According to DFT-PBE, Ta2Nb2CN3 (P4/mmm, no. 123) (8 GPa) has a mean atomic volume of 10.6 A^3/atom.
At the PET-OMat-S (machine-learned potential) level, CeLaFe2Ge2 (P4mm, no. 99) shows a bulk elastic modulus of 62 GPa.
According to rigid-ion Morse (force field), MgCoO2 (Pmn21, no. 31) (under biaxial strain of -1% in the (010) plane) has a mean atomic volume of 11.9 A^3/atom.
According to DFT-PBEsol, SnGe2SiO8 (P2/m, no. 10) (under biaxial strain of +1% in the (001) plane) has a mean atomic volume of 9.8 A^3/atom.
According to DFT (LDA), TaCuAl10 (R-3) (+2% uniaxial strain along [0001]) has a near-Fermi-level density of states (DOS, window half-width ≈ 0.4 eV) of 0.447 states/eV per atom.
According to DFT-PBEsol, In2BAs3 (P3m1, no. 156) (-1% uniaxial deformation along [0001]) has a near-Fermi-level density of states (DOS, window half-width ≈ 0.2 eV) of 0.066 states/eV per atom, an energy relative to the unstrained structure of 1.033 meV atom⁻¹ and a σ (uniaxial, tension positive) of -1.326 GPa.
At the DFT-PBEsol level, Nb3Mo3PtAl (Pmm2) (-1% uniaxial strain along [100]) shows a unit-cell parameter a of 4.980 angstrom, a unit cell dimension b of 5.059 angstrom, a c lattice constant of 5.027 angstrom, a mass per unit volume of 10.34 g/cm³, a mean nearest-neighbour (NN) spacing of 2.572 angstrom and a shortest Mo–neighbor distance in the first coordination shell of 2.475 angstrom.
At the DFT-PBE level, ordered Hf0.5Zr0.5O2 (P-4m2, no. 115) (under biaxial strain of +0.8% in the (001) plane) (remark: without LO-TO splitting) shows a highest-frequency Γ mode without LO–TO splitting of 623 cm-1.
At the DFT-PBE level, Fe3CuSbP (Pmc21, no. 26) shows a unit-cell parameter a of 3.663 angstrom, a unit cell dimension b of 7.238 angstrom and a c lattice constant of 6.089 angstrom.
At the DFT-PBEsol level, Ti2Mo9Cu (C2/m, no. 12) (under +3.38% shear between [100] and [001]) shows a mean nearest-neighbour (NN) spacing of 2.647 angstrom, a shortest Ti–neighbor distance in the first coordination shell of 2.632 angstrom and a longest Ti bond length in the first coordination shell of 3.204 angstrom.
According to WC, a sheet of MoSeTe (-2.4% biaxial strain in its plane) has a calculated E_gap of 1.30 eV.
According to DFT-r2SCAN, Ca3LaVO6 (C2/c, no. 15) has a net magnetization of 0.18 Bohr magnetons per atom.
According to RPBE, ordered Cd0.5Hg0.5Se (P3m1, no. 156) (-2.4% uniaxial deformation along [1-100]) has a calculated E_gap of 0.00 eV.
At the vdW-DF-cx level, WReTe4 (P-6m2, no. 187) shows a near-Fermi-level density of states (DOS, window half-width ≈ 0.2 eV) of 0.616 states/eV per atom.
According to DFT-PBEsol, RbVF3 (Pm-3m, no. 221) has a unit-cell parameter a of 4.135 angstrom, a mass per unit volume of 4.541 g/cm³ and a mean nearest-neighbour (NN) spacing of 2.239 angstrom. In the lab, it shows a = 4.17 Å.
According to vdW-DF-C09, α-SnO has a mean atomic volume of 17.6 A^3/atom. In the lab, it shows a volume of 18.13 Å³/atom (296 K, diffraction).
According to PBE+U, VNi4ZnO8 (F-43m, no. 216) has a mean atomic volume of 10.6 A^3/atom.
According to SevenNet-0 (machine-learned potential), Ta2VRu3Si3 (Amm2, no. 38) has a GH of 42.67 GPa and an E_VRH of 120.1 GPa.
According to PBEsol+D3(BJ), SrSn2 (P6/mmm, no. 191) has a near-Fermi-level density of states (DOS, window half-width ≈ 0.2 eV) of 0.483 states/eV per atom, a C11 of 48.00 GPa, a C12 of 57.77 GPa, a C13 of 31.66 GPa, a C33 of 22.55 GPa and a C44 of 23.16 GPa.
At the PBE+D3(BJ) level, AlB7N8 (Amm2, no. 38) shows a formation energy from the elements of -1.11 eV/atom.
At the HSE06@PBE level, KLaSiS4 (P21/m, no. 11) (under biaxial strain of +2.4% in the (001) plane) shows a calculated min. direct gap of 4.087 eV.
At the DFT-PBE level, α-WP2 (1.5 GPa) shows a near-Fermi-level density of states (DOS, window half-width ≈ 0.2 eV) of 0.289 states/eV per atom.
At the DFT-PBE level, NaLi2Bi3S6 (C2/m) (+3% biaxial strain in the (010) plane) shows a unit-cell parameter a of 7.174 angstrom, a unit cell dimension b of 11.86 angstrom, a c lattice constant of 7.114 angstrom, a mass per unit volume of 4.990 g/cm³, a mean nearest-neighbour (NN) spacing of 2.775 angstrom and a shortest S–neighbor distance in the first coordination shell of 2.695 angstrom.
According to EAM (force field), Fe2Co7Pt (P3m1, no. 156) has a softest optical mode frequency at q = 0 (negative if unstable) of 35.21 cm-1.
According to MACE-MPA-0 (machine-learned potential), Sn2GeSiO8 (Pmmm) (+0.8% uniaxial strain along [100]) has a mean atomic volume of 10.8 A^3/atom.
According to DFT-PBE, CuGaTi2O6 (R3, no. 146) has a mean atomic volume of 10.5 A^3/atom.
At the DFT-PBEsol level, ZrGeO4 (P4/nbm, no. 125) shows a softest optical mode frequency at q = 0 (negative if unstable) of 140.9 cm-1.
According to PBE+D4, LiAgF3 (R3c, no. 161) has a mean atomic volume of 12.6 A^3/atom.
At the DFT-PBEsol level, anatase (TiO2) (under biaxial strain of -1.5% in the (001) plane) shows a low-frequency dielectric constant of 38.6. In the lab, unstrained TiO2 (anatase, I41/amd) shows a static permittivity of 30.
At the MACE-MPA-0+D3(BJ) (machine-learned potential) level, γ-Si3N4 (Fd-3m, no. 227) shows a relative energy vs. the P63/m polymorph of 89.68 meV atom⁻¹.
According to SevenNet-l3i5 (machine-learned potential), CuF (P63mc, no. 186) has a formation energy from the elements of -0.99 eV/atom.
According to DFT-PBE, In3AlSb3As (Pmmm, no. 47) (+1.6% uniaxial deformation along [100]) has a near-Fermi-level density of states (DOS, window half-width ≈ 0.2 eV) of 0.559 states/eV per atom, an energy relative to the unstrained structure of 0.907 meV atom⁻¹ and a σ (uniaxial, tension positive) of 0.513 GPa.